Computed values

With DFT-r2SCAN, we obtain for Cs$_{2}$CdGeTe$_{4}$ (#121) an electron band mass of 0.44 m_e.
Calculations on Cu$_{2}$SnSb (#187) (on the lattice of Ni2SnSb) with DFT-PBEsol yield a density of states within about 0.2 eV of the Fermi energy of 0.345 states/eV per atom.
With vdW-DF-C09, we obtain for MgCdCl2 (C2/m) (remark: without LO-TO splitting) an ω$_{max}$(Γ) of 391 cm^-1.
With DFT-r2SCAN, we obtain for AgCuTeO$_{4}$ (#82) (remark: doubtful: two programs disagree under PBEsol) a unit-cell edge length c of 5.949 Å and a ⟨d$_{NN}$⟩ (Te site, 4-fold coordination) of 1.865 Å.
Calculations on MnIr2Zn (R-3m) with DFT-r2SCAN yield an average volume per atom of 14 A^3/atom.
Calculations on BeNa$_{2}$SiTeSe$_{3}$ (#1) with PET-MAD-S 1.6 (machine-learned potential) yield an E$_{f}$ of -0.9 eV per atom.
Experiment gives unstrained HfN (Fm-3m) a volume of 11.53 Å³/atom (diffraction). Calculations on B1 hafnium mononitride (+2.4% uniaxial strain along [111]) with revTPSS yield an average volume per atom of 12 A^3/atom.
With DFT-HSE06, we obtain for SrAu$_{4}$As$_{4}$ (#87) a calculated bandgap energy of 0.0 eV.